First-principles data

In2Ga6AsSb7 (P1) / DFT-r2SCAN / cell length a: 4.369 Å / b-axis length: 4.370 Å / lattice constant c: 28.77 Å
Ti5Ni5Ge6 (Pm) / DFT-r2SCAN / cell length a: 6.928 Å / b-axis length: 5.045 Å / lattice constant c: 7.275 Å
MgLa2Zn4In3 (C222), Ag substituting for In (4-fold site), 1 in 9 / DFT-r2SCAN / cell length a: 6.333 Å / b-axis length: 6.338 Å / lattice constant c: 11.31 Å / avg. dopant–NN distance (4 neighbors): 2.658 Å / relative change in volume per atom: -0.448 %
CoTaSi (#216), niobium at the tantalum position, 1 of 8 replaced / DFT-r2SCAN / cell length a: 5.593 Å / avg. dopant–NN distance (4 neighbors): 2.421 Å / relative change in volume per atom: 0.048 %
Al3FeBa (#221) / DFT-r2SCAN / cell length a: 4.686 Å
PtNbSi (#62) / DFT-r2SCAN / cell length a: 6.464 Å / b-axis length: 3.819 Å / lattice constant c: 7.385 Å; vs expt.: a = 6.411, b = 3.817, c = 7.356 Å (diffraction, on the paper's own axes)
SnHgCu2Te4 (#121), palladium at the mercury position, 1 of 4 replaced / DFT-r2SCAN / cell length a: 6.210 Å / lattice constant c: 12.33 Å / avg. dopant–NN distance (4 neighbors): 2.636 Å / relative change in volume per atom: -1.884 %
yavapaiite-type HfBaP2O8, germanium at the phosphorus position, 1 of 6 replaced / DFT-r2SCAN / cell length a: 8.757 Å / b-axis length: 5.395 Å / lattice constant c: 7.773 Å / avg. dopant–NN distance (4 neighbors): 1.745 Å / relative change in volume per atom: 2.634 %
BiGdO3 (#8) / DFT-PBEsol / cell length a: 8.835 Å / b-axis length: 8.630 Å / lattice constant c: 4.426 Å / density: 8.153 g/cc / mean nearest-neighbor separation: 2.155 Å / β (conventional cell): 90.17 degrees
Ni4CaO8 (#166), palladium at the nickel position (site 1 of 2), 1 of 8 replaced / DFT-PBEsol / cell length a: 5.733 Å / lattice constant c: 16.45 Å / avg. dopant–NN distance (6 neighbors): 1.978 Å / relative change in volume per atom: 1.842 %
K2CuSb (Cmcm), Sn substituting for Sb, 1 in 8 / DFT-r2SCAN / cell length a: 10.60 Å / b-axis length: 7.892 Å / lattice constant c: 6.270 Å / avg. dopant–NN distance (2 neighbors): 2.511 Å / relative change in volume per atom: 0.795 %
Ti4AuGa3 (P4/mmm) / DFT-r2SCAN / cell length a: 2.817 Å / lattice constant c: 15.84 Å
NbMo3Se4Te4 (P3m1) / r2SCAN+rVV10 / cell length a: 3.459 Å / lattice constant c: 27.14 Å
orthorhombic rhodium monogermanide / DFT-r2SCAN / cell length a: 5.658 Å / b-axis length: 3.328 Å / lattice constant c: 6.424 Å / density: 9.638 g/cc / mean nearest-neighbor separation: 2.475 Å / min. internuclear distance: 2.475 Å; vs expt.: a = 5.7, b = 3.25, c = 6.48 Å (diffraction, on the paper's own axes), density = 9.8 g/cm³
Cu3Gd3Sb4 (#220), tin at the antimony position, 1 of 16 replaced / DFT-PBEsol / cell length a: 9.499 Å / avg. dopant–NN distance (3 neighbors): 2.632 Å / relative change in volume per atom: 0.146 %
Al8Cr4Lu (#139) / DFT-PBEsol / cell length a: 8.778 Å / lattice constant c: 5.006 Å
ZnCd4SeTe4 (#8) / DFT-HSE06 / cell length a: 14.97 Å / b-axis length: 4.519 Å / lattice constant c: 11.06 Å / density: 5.622 g/cc / mean nearest-neighbor separation: 2.702 Å / β (conventional cell): 119.3 degrees
Al2Mn (#63), thallium at the aluminum position (next to 6 Al and 6 Mn), 1 of 24 replaced / DFT-r2SCAN (remark: not the ground state) / cell length a: 3.747 Å / b-axis length: 12.16 Å / lattice constant c: 3.759 Å / avg. dopant–NN distance (12 neighbors): 2.794 Å / relative change in volume per atom: 2.372 %
2H-BaNiO3 (P63/mmc), Ge substituting for Ni, 1 in 6 / DFT-HSE06 / cell length a: 5.664 Å / lattice constant c: 4.798 Å / avg. dopant–NN distance (6 neighbors): 1.894 Å / relative change in volume per atom: 1.176 %
La2PbSnO6 (R3) / DFT-r2SCAN / cell length a: 6.019 Å / lattice constant c: 15.52 Å
B-Ta2O5 (C2/c), Mo substituting for Ta, 12.5% Mo / DFT-r2SCAN / cell length a: 12.83 Å / b-axis length: 4.885 Å / lattice constant c: 5.526 Å / avg. dopant–NN distance (6 neighbors): 1.990 Å / relative change in volume per atom: -0.325 %
Sn3TiS7Se (#160), arsenic at the sulfur position (site 3 of 3), 1 of 14 replaced / DFT-r2SCAN / cell length a: 7.539 Å / lattice constant c: 17.32 Å / avg. dopant–NN distance (3 neighbors): 2.674 Å / relative change in volume per atom: 1.424 %
Fe2PtPdNi4 (P4/mmm) / DFT-r2SCAN / cell length a: 3.662 Å / lattice constant c: 7.266 Å
ZnCdSi2P4 (#82) / DFT-r2SCAN / cell length a: 5.526 Å / lattice constant c: 10.52 Å